Computed values

[r²SCAN+rVV10] BaCrSb in P4/nmm: largest atomic magnetic moment = 3.97 μ_B, magnetization = 0.00 T, energetic preference for ferromagnetism over the lowest-lying alternative ordering = -262 meV per magnetic atom
[r²SCAN+U] V2TaO6 in No. 7: largest atomic magnetic moment = 1.43 μ_B, magnetization = 0.36 T, energetic preference for ferromagnetism over the lowest-lying alternative ordering = 6 meV per magnetic atom
[DFT-r2SCAN] La3Si3Sb in No. 63 (remark: the magnetic order is undecided): largest atomic magnetic moment = 0.13 μ_B, magnetization = 0.02 T, abs(P(E_F)) = 28 %
[HSE06+D3] manganic fluoride in No. 15 (remark: the magnetic order is undecided): largest atomic magnetic moment = 3.25 μ_B, magnetization = 0.00 T, energetic preference for ferromagnetism over the lowest-lying alternative ordering = -1 meV per magnetic atom; vs experiment: ordered moment 4 μB (monoclinic, for Mn, 4.2 K)
[r²SCAN+rVV10] Mo3Te5 in No. 6: largest atomic magnetic moment = 0.79 μ_B, magnetization = 0.00 T, energetic preference for ferromagnetism over the lowest-lying alternative ordering = -30 meV per magnetic atom
[DFT-r2SCAN] WZrNiN4 in No. 74: largest atomic magnetic moment = 1.46 μ_B, magnetization = 0.00 T, energetic preference for ferromagnetism over the lowest-lying alternative ordering = -33 meV per magnetic atom
[DFT-r2SCAN] MnNbAs in No. 62: largest atomic magnetic moment = 2.94 μ_B, magnetization = 0.00 T, abs(P(E_F)) = 0.00 %, energetic preference for ferromagnetism over the lowest-lying alternative ordering = -50 meV per magnetic atom
[DFT-r2SCAN] HfMnN2 in No. 156: largest atomic magnetic moment = 3.62 μ_B, magnetization = 0.00 T, energetic preference for ferromagnetism over the lowest-lying alternative ordering = -333 meV per magnetic atom
[r²SCAN+U] Na2FeAlMo2O10 in P-1: largest atomic magnetic moment = 2.61 μ_B, magnetization = 0.00 T, energetic preference for ferromagnetism over the lowest-lying alternative ordering = -2 meV per magnetic atom
[r²SCAN+U] ScCoCu2O5 in No. 9: largest atomic magnetic moment = 2.55 μ_B, magnetization = 0.00 T, energetic preference for ferromagnetism over the lowest-lying alternative ordering = -38 meV per magnetic atom
[DFT-r2SCAN] BeCo3 in No. 123: largest atomic magnetic moment = 2.12 μ_B, magnetization = 1.45 T, abs(P(E_F)) = 52 %, energetic preference for ferromagnetism over the lowest-lying alternative ordering = 8.9 meV per magnetic atom
[DFT-HSE06] LuBiMn2Si2O10 in C2: largest atomic magnetic moment = 3.19 μ_B, magnetization = 0.00 T, energetic preference for ferromagnetism over the lowest-lying alternative ordering = -8 meV per magnetic atom
[DFT-r2SCAN] FeGa2Sn in P4/mmm (remark: the magnetic order is undecided): largest atomic magnetic moment = 2.72 μ_B, magnetization = 0.38 T, abs(P(E_F)) = 6 %, energetic preference for ferromagnetism over the lowest-lying alternative ordering = 1 meV per magnetic atom
[r²SCAN+rVV10] Ti3CTe in No. 140: largest atomic magnetic moment = 0.57 μ_B, magnetization = 0.00 T, abs(P(E_F)) = 0.00 %, energetic preference for ferromagnetism over the lowest-lying alternative ordering = -20 meV per magnetic atom
[r²SCAN+rVV10] Ru2O5 in C2221: largest atomic magnetic moment = 0.94 μ_B, magnetization = 0.00 T, abs(P(E_F)) = 0.00 %
[r²SCAN+rVV10] FeAlSb in P3m1: largest atomic magnetic moment = 2.74 μ_B, abs(P(E_F)) = 14 %
[DFT-r2SCAN] Ru2AuYO6 in No. 125: largest atomic magnetic moment = 0.73 μ_B, magnetization = 0.00 T, energetic preference for ferromagnetism over the lowest-lying alternative ordering = -67 meV per magnetic atom
[DFT-r2SCAN] SmCo2Be2 in I4/mmm (remark: 4f moments left out): largest atomic magnetic moment = 1.13 μ_B, magnetization = 0.00 T, abs(P(E_F)) = 0.00 %, energetic preference for ferromagnetism over the lowest-lying alternative ordering = -62 meV per magnetic atom
[DFT-r2SCAN] V3CoNi2Si3 in Amm2: largest atomic magnetic moment = 1.40 μ_B, magnetization = 0.00 T, abs(P(E_F)) = 0.00 %, energetic preference for ferromagnetism over the lowest-lying alternative ordering = -32 meV per magnetic atom
[DFT-r2SCAN] FeCoNi2Sr2N4 in No. 2: largest atomic magnetic moment = 1.99 μ_B, magnetization = 0.00 T, abs(P(E_F)) = 0.00 %, energetic preference for ferromagnetism over the lowest-lying alternative ordering = -54.7 meV per magnetic atom
[DFT-r2SCAN] AlGaScFeN4 in No. 156: largest atomic magnetic moment = 3.27 μ_B, energetic preference for ferromagnetism over the lowest-lying alternative ordering = -545 meV per magnetic atom
[DFT-r2SCAN] Co15CrY8 in No. 166: largest atomic magnetic moment = 2.62 μ_B, magnetization = 0.58 T, abs(P(E_F)) = 47 %, energetic preference for ferromagnetism over the lowest-lying alternative ordering = 22 meV per magnetic atom
[r²SCAN+U] Ti2Fe2O7 in No. 15: largest atomic magnetic moment = 3.89 μ_B, magnetization = 0.00 T, energetic preference for ferromagnetism over the lowest-lying alternative ordering = -52.2 meV per magnetic atom
[r²SCAN+rVV10] Nb4Ta19CrS16 in No. 6: largest atomic magnetic moment = 1.90 μ_B, magnetization = 0.00 T, abs(P(E_F)) = 0.00 %, energetic preference for ferromagnetism over the lowest-lying alternative ordering = -7 meV per magnetic atom
[DFT-r2SCAN] SrMn3HfN5 in Pmmn: largest atomic magnetic moment = 3.20 μ_B, magnetization = 0.00 T, abs(P(E_F)) = 0.00 %, energetic preference for ferromagnetism over the lowest-lying alternative ordering = -201 meV per magnetic atom
[r²SCAN+rVV10] Mn3MoAs3 in No. 12: largest atomic magnetic moment = 3.76 μ_B, magnetization = 0.76 T, abs(P(E_F)) = 7 %, energetic preference for ferromagnetism over the lowest-lying alternative ordering = -42 meV per magnetic atom
[DFT-r2SCAN] CrMn2TeS2 in No. 72: largest atomic magnetic moment = 4.07 μ_B, magnetization = 0.00 T, energetic preference for ferromagnetism over the lowest-lying alternative ordering = -156 meV per magnetic atom
[DFT-r2SCAN] Ni4Cr3V9 in No. 131: largest atomic magnetic moment = 2.32 μ_B, magnetization = 0.00 T, abs(P(E_F)) = 0.00 %, energetic preference for ferromagnetism over the lowest-lying alternative ordering = -186 meV per magnetic atom
[DFT-r2SCAN] Ir3Co8MnB4 in No. 6: largest atomic magnetic moment = 3.28 μ_B, magnetization = 1.16 T, abs(P(E_F)) = 49 %, energetic preference for ferromagnetism over the lowest-lying alternative ordering = 26 meV per magnetic atom
[r²SCAN+U] rhombohedral lanthanum orthochromite: largest atomic magnetic moment = 2.37 μ_B, magnetization = 0.00 T, energetic preference for ferromagnetism over the lowest-lying alternative ordering = -68 meV per magnetic atom; vs experiment: LaCrO3 (Pnma): ordered moment 2.8 μB (powder, for Cr, neutron diffraction)
[r²SCAN+rVV10] PdFe2S4 in No. 13: largest atomic magnetic moment = 3.06 μ_B, magnetization = 0.00 T, abs(P(E_F)) = 0.00 %, energetic preference for ferromagnetism over the lowest-lying alternative ordering = -469 meV per magnetic atom
[r²SCAN+rVV10] Ti3S4F in No. 14: largest atomic magnetic moment = 0.74 μ_B, magnetization = 0.00 T, energetic preference for ferromagnetism over the lowest-lying alternative ordering = -10 meV per magnetic atom